[GLLB-SC] wurtzite ZnS, +3% strain along the [1-100] axis, no transverse cell relaxation: harmonic mean of the directional hole effective masses = 0.548 mₑ; vs experimental value: unstrained ZnS (P63mc): hole mass = 0.49 m_e (in the basal plane, top)